Formula	Symmetry	Method	Remark	Result	experimental value
hexagonal Zr(10-10)/hexagonal GaN(10-10) stack	-	r²SCAN+rVV10 with HSE06 band edges	this method failed a lab check: a barrier's change between two metals on one substrate	electron Schottky barrier 1.16 eV; hole Schottky barrier 2.04 eV	-
In0.25Al0.75N/Al0.25Ga0.75N on GaN(0001)	-	HSE06 + SOC	-	ΔE_c (Al0.25Ga0.75N relative to In0.25Al0.75N) 0.182 eV; calculated band gap of In0.25Al0.75N 3.57 eV; calculated band gap of Al0.25Ga0.75N 3.68 eV	-
SrCuSF	P4/nmm	an optimally tuned hybrid with spin-orbit coupling	-	calculated E_g 3.45 eV	band gap 3.1 eV
SrHf0.75Ti0.25O3/Ba0.5Pb0.5ZrO3, (001) orientation, at the in-plane lattice constant of Ba0.5Sr0.5Zr0.75Sn0.25O3	-	a dielectric-dependent hybrid + SOC	this method failed a lab check: barrier for electrons	ΔE_c (Ba0.5Pb0.5ZrO3 relative to SrHf0.75Ti0.25O3) 0.321 eV	-
α-W(110)/α-Tl(10-11) stack	-	r²SCAN+rVV10	-	separation work 2.30 J m-2; shortest distance across the interface 2.92 Å; contact potential across the interface 1.30 eV	-
orthorhombic AlInN2(100) [wurtzite (11-20)]/hexagonal MoSe2(0001) heterostructure	-	r²SCAN+rVV10 with HSE06 band edges	-	ΔE_v (AlInN2 relative to MoSe2) -0.263 eV; ΔE_c (AlInN2 relative to MoSe2) 0.851 eV	-
monoclinic ZnSiO3(110)/rhombohedral CsICl2(01-12) heterostructure	-	r²SCAN+rVV10 with HSE06 band edges	-	ΔE_v (ZnSiO3 relative to CsICl2) -1.18 eV; ΔE_c (ZnSiO3 relative to CsICl2) 1.16 eV	-
orthorhombic BiNbO4(110)/monoclinic BiVO4(11-1) heterostructure, fit 2	-	r²SCAN+rVV10 with HSE06 band edges	-	ΔE_v (BiNbO4 relative to BiVO4) -0.435 eV; ΔE_c (BiNbO4 relative to BiVO4) 0.567 eV	-
hexagonal Co(10-10)/rhombohedral KTbS2(10-11) stack	-	r²SCAN+rVV10	this method failed a lab check: work of separation	separation work 1.12 J m-2	-
W(110)–polar orthorhombic hafnia-structured ZrO2(100) interface	-	r²SCAN+rVV10 with HSE06 band edges	-	electron Schottky barrier 1.41 eV	-
GaN/a-Y0.6Ge0.4O1.7 interface	-	dielectric-dependent PBE0	a learned potential made the glass	calculated gate dielectric bandgap 5.76 eV	-
P-6m2 LiPd(10-11) on I-42d CuGaS2(110)	-	r²SCAN+rVV10	-	shortest distance across the interface 2.29 Å; interface dipole potential step ΔV -0.797 eV	-
hexagonal VP(10-10)/tetragonal Rb2HgO2(001) stack	-	r²SCAN+rVV10 with HSE06 band edges	this method failed a lab check: a barrier's change between two metals on one substrate	electron Schottky barrier 2.66 eV; hole Schottky barrier 0.736 eV	-
Sc4Ga2O	I4/mmm	r2SCAN	-	elastic shear modulus 60 GPa; elastic modulus 149 GPa	-
Mo(110)–Sr-terminated SrHfO3(101) interface	-	r²SCAN+rVV10 with HSE06 band edges	-	electron Schottky barrier 1.85 eV	-
Lu3Pd2In3	P-62m	r²SCAN+rVV10	-	work of adhesion to Mg(0001) (r2SCAN+rVV10) 1.87 J m-2; r2SCAN+rVV10 wetting ratio with Mg(0001) 1.321	-